* Mn3FeSn2O8 (C2/m): PBE+U ΔE_f -1.94 eV/atom
* MgCdSc4Se8 (F-43m): PET-OMat-S (machine-learned potential) lowest zone-centre optic mode frequency (negative when imaginary) 63.84 cm⁻¹
* Co3NiSi4 (R3), -2% (11-20) biaxial strain: DFT-PBEsol volume 10.4 Å³/atom
* TiS2 (I-42d): DFT-r2SCAN calculated E_g^dir 2.037 eV
* Hf4TiSe10, nanosheet, under an in-plane biaxial strain of +2%: LAK calculated energy gap 0.75 eV
* Al4NPAs2 (Cm), biaxially strained by +3% in the (001) plane, cell otherwise fixed: DFT-r2SCAN strain-induced change in total energy 20.55 meV atom⁻¹, avg. in-plane stress (+ = tension) 5.598 GPa
* O3-type NaCoO2: DFT-PBEsol density ρ 5.099 g/cm³, average nearest-neighbor distance ⟨d_NN⟩ 2.023 Å, a-axis length 2.891 Å, lattice parameter c 15.38 Å, average of the 6 shortest interatomic distances from the Co site 1.925 Å; vs lab value: a = 2.88, c = 15.58 Å (rhombohedral, ABCABC oxygen packing, powder)
* RuCoNi2Si8 (R-3m), +3.6% (11-20) biaxial strain: GFN1-xTB (tight binding) volume 15.4 Å³/atom
* Cs2Au2I3Cl3 (Fmm2), -1.2% uniaxial strain along [001]: DFT-PBE longest Au bond length in the first coordination shell 2.688 Å, mean transverse strain ε_trans 0.246 %
* VSe (P63mc): DFT-PBEsol volume 23.0 Å³/atom; vs lab value: VSe (P63/mmc): volume = 16.59 Å³/atom (diffraction)
* SnPtS2Te2 (P2/m), -1.5% (001) biaxial strain: PET-OMAD-S (machine-learned potential) volume 23.2 Å³/atom
* BaCeNCl3 (Ima2): DFT-PBE volume 26.3 Å³/atom